Simulation summary

ZrRuFeGe (F4̄3m, no. 216) / DFT-r2SCAN / G_Hill: 103.2 GPa / VRH Young's modulus: 266.3 GPa / c11: 362.2 GPa / c12: 135.9 GPa / c44: 97.07 GPa
Mg₂LiAlSe₄ (I4̄2m, no. 121) / DFT-PBEsol / hole conductivity effective mass (directional harmonic mean): 0.622 m_0 / G_Hill: 15.74 GPa / VRH Young's modulus: 42.10 GPa / c11: 56.54 GPa / c12: 33.62 GPa
NiSi (nickel monosilicide) (P4/mmm, no. 123) / DFT-r2SCAN / B0: 202 GPa [measured: NiSi (Pnma): bulk modulus 165 GPa (powder, 300 K, synchrotron X-ray diffraction in a diamond anvil cell)]
MnPdPtO₆ (P312, no. 149) / DFT-HSE06 / calculated band gap: 2.38 eV